r²SCAN+rVV10 run on wurtz-kesterite Li2ZnSnSe4 finished: volume = 24 A^3/atom [experiment: volume 24.45 Å³/atom (296 K, diffraction)]